{"formula": "ZnTe", "sg": "P6_3mc, no. 186", "case": "P63mc configuration 2 prior to optimization", "xc": "PBEsol+D3", "energy per atom referenced to form 1 in space group P63mc [meV per atom]": -0.080}
{"formula": "UReB3", "sg": "P6_3/mmc, no. 194", "case": "+1.2% (0001) biaxial strain", "xc": "DFT (PBEsol)", "volume [Å3/atom]": 11.3, "lab value": "unstrained UReB3 (P63/mmc): volume = 11.40 Å³/atom (diffraction)"}